Simulation summary

HSE gives CdSnO3 (Pnma) a calculated band gap of 2.6 eV. As measured, it has a band gap of 3.0 eV (powder). r²SCAN gives LiW3O9 (P4/mmm) a current spin polarization P (majority minus minority) of 0.0 %, a smallest principal value of the plasma frequency tensor of 3.73 eV, a ħω_p (largest principal component) of 3.87 eV, a ρλ product of 25.2 10⁻¹⁶ Ω m², a (ρλ)_min (best transport axis) of 24.3 10⁻¹⁶ Ω m² and a resistivity–mean free path product along the least favorable axis of 27.2 10⁻¹⁶ Ω m². r²SCAN+D4 gives IrTe₆Br₃ (No. 167) a smallest separation ΔE_min to the next band for near-edge hole states of 0.00 eV, a hole effective mass in the lightest direction of 1.03 mₑ, a maximum eigenvalue of the hole effective-mass tensor of 1.19 mₑ, an energy separation between the highest and second-highest valence bands at the VBM k-point of 0.00 eV, an energy of the lowest opposite-spin conduction state above the conduction band minimum of 0.00 eV and a max(⟨m_e*⟩, ⟨m_h*⟩) of 1.08 mₑ. r²SCAN gives MnCrS₂ (No. 59) a V/N of 17 A^3/atom. r²SCAN with independent particles and HSE06's gap predicts that SnO (No. 202) has an independent-particle electronic dielectric constant of 3.21, a V_d of 12.2, a polarization-dependent absorption edge shift of 0.00 eV and an absorption coefficient at 589 nm of 0.00 per μm. r²SCAN gives BaCl₂ (No. 129) an ε_∞ of 3.01, a frequency of the softest optical mode at the Brillouin-zone center of 51 cm⁻¹, a highest Γ-point phonon frequency including LO–TO splitting of 236 cm⁻¹ and a mean polar phonon frequency of 56 cm⁻¹. HSE gives GeNF (Pca21) a calculated band gap of 4.7 eV. r²SCAN gives SrUON₂ (No. 74) a magnetic moment of 0.0 μB/atom. r²SCAN gives TlLuS₂ (No. 166) a magnetic moment of 0.0 μB/atom. r²SCAN gives ScBC (No. 187) a decomposition energy ΔE_d (compound minus competing phases) of 36 meV/atom and a density of states at the Fermi level of 0.09 per eV per atom. r²SCAN+rVV10 gives WOCl₄ (No. 79) a chain–chain binding energy E_bind of 134 meV/Å. r²SCAN+rVV10 gives CsKSnClF₃ (No. 62) a mass density of 4.06 g/cm^3 and a cohesive energy of 3.90 eV/atom. r²SCAN, of the electrons alone, at long wavelengths predicts that Cs₂NaGaF₆ (No. 225) has a n of 1.510 and a birefringence Δn of 0.000. r²SCAN+rVV10 gives vacancy-ordered double perovskite K₂PdCl₆ (No. 225) a V/N of 25 A^3/atom. Experiment gives it a volume of 24.86 Å³/atom (diffraction). the Bethe-Salpeter equation (on r²SCAN's bands) gives K₂O (No. 189) a BSE binding energy of the lowest singlet exciton of 0.568 eV, a first bright exciton energy above S_1 of 0.000 meV, a first bright exciton's total oscillator strength of 0.41 per nm³ and an oscillator strength of the first bright exciton along its strongest polarization direction of 1.2 per nm³. r²SCAN+rVV10 gives AcTe2S (Cmcm) a magnetic moment of 0.0 μB/atom. r²SCAN predicts that BaCaCdSb₂ (No. 36) has an ε_∞ of 10.56. r²SCAN gives A15 Zr₃Au a magnetic moment of 0.0 μB/atom. r²SCAN+rVV10 gives HgCd2 (I4/mmm) a mass density of 10.66 g/cm^3, a decomposition energy ΔE_d (compound minus competing phases) of -3 meV/atom, a cohesive energy of 1.15 eV/atom and a density of states at the Fermi level of 0.27 per eV per atom. r²SCAN gives Ca₃Zn₂As₂H₄ (No. 166) a calculated Kane energy E_P of the lowest direct interband transition of 0.00 eV and a calculated offset of the absorption edge above E_g of 1.51 eV. r²SCAN+D4 gives Ge₂P₂S₆ (No. 14) an enthalpy of formation of -0.3 eV/atom. r²SCAN+rVV10 gives NaPaN₂ (No. 166) a magnetic moment of 0.0 μB/atom. r²SCAN+rVV10 predicts that Na₃DyCl₆ (No. 14) has a mass density of 3.04 g/cm^3 and a decomposition energy ΔE_d (compound minus competing phases) of 7 meV/atom. HSE gives Li₂CdZnP₂ (No. 160) a calculated band gap of 1.8 eV. r²SCAN+rVV10 gives Pb2SnF6 (Pnma) an enthalpy of formation of -2.5 eV/atom. r²SCAN with spin-orbit coupling gives Zn(NH3)I (C2/m) a r2SCAN spin splitting at the valence band maximum of 0.000 meV, a r2SCAN Rashba coefficient α_R at the valence band maximum of 0.00 eV Å, a spin splitting at the bottom of the conduction band with the r2SCAN meta-GGA of 0.000 meV, a r²SCAN conduction-band-edge Rashba constant of 0.00 eV Å and a valley splitting at the valence band maximum (r2SCAN) of 0.000 meV. r²SCAN+rVV10 gives Ba₂LuSbS₂ (No. 139) a mass density of 5.75 g/cm^3, a decomposition energy ΔE_d (compound minus competing phases) of 102 meV/atom and a cohesive energy of 4.93 eV/atom. HSE predicts that ordered BiI₂.₅Cl₀.₅ (No. 8) has a calculated band gap of 3.0 eV. HSE06+D3 predicts that ordered TeI₀.₅Br₀.₅ (No. 12) has a calculated band gap of 1.5 eV. r²SCAN predicts that Ir₂FeAl (No. 225) has a mass density of 14.34 g/cm^3, a cohesive energy of 6.24 eV/atom and a density of states at the Fermi level of 0.50 per eV per atom. r²SCAN+rVV10 gives TiReO₅(CN) (No. 8) a mass density of 4.35 g/cm^3, a decomposition energy ΔE_d (compound minus competing phases) of 350 meV/atom and a cohesive energy of 5.98 eV/atom. r²SCAN gives V₂MoO₈ (No. 8) a calculated minimum vertical gap between the valence and conduction bands of 1.75 eV.